{"compound": "rhombohedral CaGeS2O8", "space_group": "R-3m", "method": "GGA-PBEsol", "formation energy per atom [eV/atom]": -1.73}
{"compound": "Sr3NbFe2O9", "space_group": "P-3m1", "method": "r²SCAN", "remark": "doubtful", "formation energy per atom [eV/atom]": -2.69}
{"compound": "orthorhombic Rh2Co3PtAl2", "space_group": "Pmmm", "method": "GGA-PBEsol", "cell volume per atom [A^3/atom]": 12.6}
{"compound": "trigonal CaZrSeO6", "space_group": "P312", "system": "+1.6% biaxial strain parallel to (11-20), zero out-of-plane strain", "method": "SCAN+rVV10", "calculated energy gap [eV]": 2.47}
{"compound": "SrB6", "space_group": "Pm-3m", "system": "-1.5% uniaxial strain along [110]", "method": "r²SCAN", "strain energy [meV atom⁻¹]": 1.809, "σ (uniaxial, tension positive) [GPa]": -3.608}
{"compound": "Al3B2P5", "space_group": "I-4m2", "method": "GGA-PBEsol", "cell volume per atom [A^3/atom]": 16.6}
{"compound": "orthorhombic YInHf2O7", "space_group": "Imma", "method": "GGA-PBEsol", "remark": "doubtful: two programs disagree under PBEsol", "harmonic average of the effective mass of holes over crystal directions [mₑ]": 0.727}
{"compound": "rhombohedral RaPtCl6", "space_group": "R-3m", "system": "+1.5% biaxial strain parallel to (0001), zero out-of-plane strain", "method": "MN12-SX", "calculated minimum direct band gap [eV]": 3.352, "median optical transition energy [eV]": 9.418}
{"compound": "tetragonal nickel niobate (NiNb2O6)", "space_group": "P4_2/mnm", "method": "HSE06", "calculated energy gap [eV]": 3.55, "observed": "NiNb2O6 (columbite-type orthorhombic, Pbcn): band gap 2.2 eV"}
{"compound": "cubic LiAg2", "space_group": "Fd-3m", "method": "SevenNet-0 (machine-learned potential)", "compression modulus [GPa]": 59}
{"compound": "orthorhombic MnPtBi2O8", "space_group": "Cmmm", "method": "PBEsol+DMFT", "calculated energy gap [eV]": 0.00}
{"compound": "monoclinic HfScCu2Si2", "space_group": "P2_1/m", "system": "-1.2% (100) biaxial strain", "method": "r²SCAN", "near-Fermi-level density of states (DOS, window half-width ≈ 0.4 eV) [states/eV per atom]": 0.411, "strain energy [meV atom⁻¹]": 4.413, "average of the two in-plane principal stresses (tension taken as positive) [GPa]": -3.803}
{"compound": "A15 V3Co", "system": "-2% uniaxial deformation along [001]", "method": "TASK", "near-Fermi-level density of states (DOS, window half-width ≈ 0.2 eV) [states/eV per atom]": 0.599}
{"compound": "rhombohedral BaScIn2O6", "space_group": "R-3", "method": "WC", "remark": "doubtful: it includes the strain energy of another functional's geometry", "formation energy per atom [eV/atom]": -2.06}
{"compound": "rhombohedral CH6BF4N3", "space_group": "R3m", "system": "at p = 3 GPa", "method": "HISS", "calculated minimum direct band gap [eV]": 8.264, "harmonic average of the effective mass of holes over crystal directions [mₑ]": 2.951, "observed": "CH6BF4N3 (R3m) at ambient pressure: optical gap 6.42 eV (UV transmission cut-off edge)"}
{"compound": "CdPbAs2", "space_group": "Ama2", "method": "MACE-MPA-0 (machine-learned potential)", "cell volume per atom [A^3/atom]": 30.9}